First-principles data

Y₄C₃ [I4̄3d] by G0W0 with spin-orbit coupling -> computed band gap 1.06 eV
CsBaP [P4/nmm] by GW (G₀W₀@r2SCAN) -> computed band gap 2.02 eV
Zn2SeS [R3m] by r2SCAN+rVV10 -> computed band gap 2.03 eV
CaLuHf₂N₄ [Imma] by r2SCAN -> computed band gap 0.00 eV
K₅Na₂Mg₇H₈F₁₃ [P4̄m2] by TASK -> computed band gap 5.83 eV
diphosphorus triselenide [P2₁/c] by r2SCAN+rVV10 -> computed band gap 1.91 eV
germanium arsenide [Pbam] by HSE06 -> computed band gap 1.62 eV; vs experiment: GeAs (monoclinic layered, C2/m): band gap 0.8 eV (single crystal, 77 K, scanning tunnelling spectroscopy)
Hg2AsO3 [P-31m] by HSE06 -> computed band gap 1.36 eV
MgWMoN4 [P2/m] by HSE06 -> computed band gap 1.81 eV
ordered Ga₀.₂Al₀.₈P [Cmc2₁] by HSE06 -> computed band gap 2.50 eV
NaInTe₂ [I4/mcm] by GW (G₀W₀@r2SCAN) -> computed band gap 1.68 eV
Sc₄MgHfOs₄ [P4/mmm] by r2SCAN -> computed band gap 0.00 eV